compound  symmetry  system  theory  result  observed
K$_{2}$Nb$_{5}$O$_{8}$  P4mm, #99  -  r2SCAN meta-GGA  E$_{f}$ -2.4 eV per atom  -
CaMnSi (001) surface  P4/nmm, #129  slab: large  r2SCAN meta-GGA  r²SCAN adsorption energy of H 0.19 eV; r²SCAN adsorption energy of N -0.16 eV; E$_{ads}$(H) − E$_{ads}$(N) (r2SCAN) 0.35 eV  -
Na$_{2}$Ge$_{2}$Se$_{5}$  Pna2$_{1}$, #33  -  DD-RSH-CAM with spin-orbit coupling  calculated difference between the lowest direct and fundamental band gaps (E$_{dir}$ − E$_{g}$) in DD-RSH-CAM 0.00 eV  -
BaTeCl  Cmce, #64  -  r²SCAN+rVV10  B$_{0}$ 34 GPa  -
ordered MoGa$_{0.5}$Al$_{0.5}$Ge  C2, #5  -  r2SCAN meta-GGA  magnetization M 0.0 Bohr magnetons per atom  -
Mo$_{3}$Zn$_{2}$N  P4$_{1}$32, #213  -  r2SCAN meta-GGA  magnetization M 0.0 Bohr magnetons per atom  -
Sr$_{3}$Ga$_{3}$Ge$_{2}$TaO$_{14}$  P321, #150  -  HSE06 hybrid DFT  calculated direct band gap 5.45 eV; calculated band-gap energy (incl. SOC) 5.37 eV; mass density 5.41 g/cm^3; formation energy ΔE$_{cp}$ relative to the most competing phases -12 meV atom⁻¹  -
cupric telluride  P$\bar{3}$m1, #164  -  r²SCAN+rVV10  E$_{f}$ -0.1 eV per atom  CuTe (Pmmn): formation enthalpy = -23.6 kJ/mol (powder, 298 K, emf)
ordered PbCd$_{0.5}$Zn$_{0.5}$Br$_{4}$  I$\bar{4}$, #82  -  r²SCAN+rVV10  B$_{0}$ 36 GPa  -
Li3Al3Sb2Te2Br2  P-4m2  -  HSE06 hybrid DFT  calculated energy gap 2.2 eV  -
MnFeCo$_{4}$Si$_{2}$  P4/mmm, #123  -  r2SCAN meta-GGA  E$_{f}$ -0.5 eV per atom  -
AuZnGa  F$\bar{4}$3m, #216  -  r2SCAN meta-GGA  mass density 10.02 g/cm^3; formation energy ΔE$_{cp}$ relative to the most competing phases -1 meV atom⁻¹; cohesive energy 2.79 eV per atom; density of states at the Fermi level 0.32 per eV per atom  -
BaSiS3  Pnma  (100) surface  r2SCAN meta-GGA  surface energy 0.4 J/m^2  -
gallium sesquitelluride  Cc, #9  -  r2SCAN meta-GGA  optical dielectric constant calculated with r2SCAN 9.94  -
calcium erbium sulfide  Pnma, #62  -  r2SCAN meta-GGA  mass density 5.17 g/cm^3; formation energy ΔE$_{cp}$ relative to the most competing phases -8 meV atom⁻¹  density = 5.18 g/cm³ (orthorhombic)
ordered Mg$_{0.25}$Cd$_{0.5}$Zn$_{0.25}$Se  I$\bar{4}$, #82  -  r2SCAN meta-GGA  shear modulus of elasticity 19 GPa; Young's modulus of elasticity 50 GPa  -
Ca2NiSi3  Fddd  (134) surface, no spin  GGA-PBEsol  E$_{vac}$ − E$_{F}$ 3.8 eV  -
Ca$_{6}$TiO$_{8}$  Fm$\bar{3}$m, #225  -  HSE06 hybrid DFT  magnetization M 0.0 Bohr magnetons per atom  -
Sc$_{2}$Hf$_{4}$ZrNbN$_{8}$  P4/mmm, #123  -  r2SCAN meta-GGA  E$_{f}$ -1.9 eV per atom  -
Ge$_{7}$Se$_{12}$Cl$_{4}$  P$\bar{4}$, #81  -  G0W0 from r²SCAN  calculated E$_{g}$^G₀W₀ 3.20 eV  -
LaNiSi$_{2}$  Cmcm, #63  -  DFT-LDA  magnetization M 0.0 Bohr magnetons per atom  -
Na$_{2}$Ga$_{4}$Th$_{4}$N$_{5}$  P$\bar{3}$m1, #164  -  r²SCAN+rVV10  magnetization M 0.0 Bohr magnetons per atom  -
La$_{5}$CTe$_{4}$  I4/m, #87  -  r²SCAN+rVV10  B$_{0}$ 60 GPa  -
CrCo$_{2}$ (0001) surface  P6$_{3}$/mmc, #194  slab: large  RPBE  DFT-RPBE adsorption energy E$_{ads}$ of C 2.00 eV; DFT-RPBE adsorption energy E$_{ads}$ of O -0.11 eV; RPBE adsorption energy difference E$_{ads}$(C) − E$_{ads}$(O) 2.11 eV  -